Crystal	Space group	Theory	Atomic volume [A^3/atom]	measured
CuGdLaO<sub>6</sub>Ti	P2<sub>1</sub>/m	r2SCAN+U	12.1	-
α-PbO2-type GeO<sub>2</sub>	-	r2SCAN meta-GGA	9.1	GeO2 (P42/mnm): volume 9.22 Å³/atom (diffraction)
La3Au3BiSb3	C2	HSE06 hybrid DFT	26.7	-
La4Tl3	I4/mmm	r2SCAN meta-GGA	32.7	-
Ca<sub>2</sub>O<sub>4</sub>Sn	Pmc2<sub>1</sub>	r2SCAN meta-GGA	12.9	Ca2O4Sn (Pbam): volume 13.02 Å³/atom (diffraction)
AgInSe<sub>4</sub>Zn<sub>2</sub>	I-4	r2SCAN+rVV10	24.8	-
ScCm<sub>7</sub>Mo<sub>6</sub>O<sub>30</sub>	R-3	r2SCAN+U	12.6	-
BaSn2TeSe2	P-3m1	r2SCAN+rVV10	31.7	-
beta-In<sub>2</sub>S<sub>3</sub>	-	r2SCAN meta-GGA	24.1	volume 23.49 Å³/atom (293 K, diffraction)
C<sub>6</sub>Hg	P6/mmm	r2SCAN+rVV10	14.7	-
Ni2O(SO4)	C2/m	r2SCAN meta-GGA	12.0	-
Ni<sub>4</sub>O<sub>6</sub>Zn	Cmcm	r2SCAN meta-GGA	9.1	-
As<sub>2</sub>S	Cmcm	r2SCAN+rVV10	25.4	-
As<sub>12</sub>Mg<sub>20</sub>Si	Im-3	HSE06 hybrid DFT	21.2	-
Al<sub>4</sub>CuNi	P4/mmm	r2SCAN meta-GGA	15.3	-
Fe<sub>2</sub>Si<sub>2</sub>Th	I4/mmm	DFT (PBEsol)	15.2	-
S<sub>2</sub>Zr<sub>9</sub>	P2<sub>1</sub>/c	r2SCAN meta-GGA	20.6	S2Zr9 (I41/amd): volume 20.77 Å³/atom (diffraction)
MnReV<sub>2</sub>	P4/mmm	r2SCAN meta-GGA	13.6	-
ordered Hf<sub>0.5</sub>Zr<sub>0.5</sub>N	I4<sub>1</sub>/amd	r2SCAN meta-GGA	11.8	-
CuHg<sub>2</sub>InS<sub>4</sub>	I-42m	HSE06 hybrid DFT	23.7	-
LaPt<sub>6</sub>Ti	P4/mmm	r2SCAN meta-GGA	16.9	-
BHf<sub>5</sub>Si<sub>3</sub>	P6<sub>3</sub>/mcm	DFT (PBEsol)	16.4	-
HfNP	P4/nmm	DFT (PBEsol)	12.4	-
AsIZn<sub>2</sub>	Pmmn	r2SCAN+rVV10	25.7	-
gamma-Bi<sub>2</sub>Pt	-	rev-vdW-DF2	26.4	Bi2Pt (Pa-3): volume 25.08 Å³/atom (diffraction)
CaN<sub>4</sub>Na	I4<sub>1</sub>/amd	r2SCAN meta-GGA	12.8	-
N<sub>8</sub>NbZr<sub>6</sub>	Cmmm	r2SCAN meta-GGA	12.4	-
CaMnGe	P4/nmm	r2SCAN meta-GGA	21.4	volume 21.53 Å³/atom (diffraction)
TiW	Fd-3m	DFT (PBEsol)	15.7	-
B<sub>5</sub>ThY	Pc	r2SCAN meta-GGA	13.1	-
AgAlP<sub>4</sub>Si<sub>2</sub>	Pmn2<sub>1</sub>	HSE06+D3	18.9	-
PPd	P6<sub>3</sub>/mmc	r2SCAN meta-GGA	15.6	-